| crystal | space group | case | lab value | method | result |
|---|---|---|---|---|---|
| GaBiO2S | P4mm, no. 99 | substitutional Te impurity at the S site, 1 of 6 replaced | - | DFT-r2SCAN | cell length a 3.803 Å; c-axis length 5.773 Å; mean shortest interatomic distance from the doping site 2.460 Å; relative change in volume per atom 3.124 % |
| Y3Se2 | R-3m, no. 166 | - | - | DFT-r2SCAN | cell length a 3.944 Å; c-axis length 29.68 Å |
| ReInBa2O6 | Fm-3m, no. 225 | - | a = 8.258 Å | DFT-r2SCAN | cell length a 8.245 Å |
| W2RhCo | I4/mmm | Ti substituting for W, 1 in 16 | - | DFT-r2SCAN | cell length a 3.801 Å; c-axis length 7.633 Å; mean distance between the dopant and its 12 nearest neighbours 2.704 Å; relative change in volume per atom -0.041 % |
| Sn2CdMg3O6 | Pm, no. 6 | - | - | HSE06+D3 | cell length a 6.526 Å; lattice parameter b 4.134 Å; c-axis length 6.767 Å |
| Ga2NP | P1, no. 1 | substitutional Se impurity at the P site (site 2 of 2), 1 of 8 replaced | - | DFT-r2SCAN | cell length a 3.552 Å; lattice parameter b 6.085 Å; c-axis length 6.144 Å; mean distance between the dopant and its 4 nearest neighbours 2.466 Å; relative change in volume per atom 1.501 % |
| FeGe2 | I4/mcm | - | a = 5.899 Å (CuAl2 type) | DFT-r2SCAN | cell length a 5.923 Å; c-axis length 4.910 Å |
| Ge5Si7 | Pmm2, no. 25 | - | - | DFT-HSE06 | cell length a 3.915 Å; lattice parameter b 3.916 Å; c-axis length 16.57 Å |
| AlIn3N4 | Pmm2, no. 25 | - | - | DFT-r2SCAN | cell length a 3.399 Å; lattice parameter b 6.877 Å; c-axis length 4.833 Å |
| Sn2Ge2Si3 | P1, no. 1 | - | - | DFT-r2SCAN | cell length a 4.115 Å; lattice parameter b 7.122 Å; c-axis length 12.38 Å |
| cubic antiperovskite SnCa3O | - | substitutional Cl impurity at the O site, 1 of 7 replaced | - | DFT-r2SCAN | cell length a 4.877 Å; mean distance between the dopant and its 6 nearest neighbours 2.662 Å; relative change in volume per atom 3.796 % |
| Co7Zr4Ge3Si3 | R3m, no. 160 | - | - | DFT-r2SCAN | cell length a 10.97 Å; c-axis length 6.730 Å |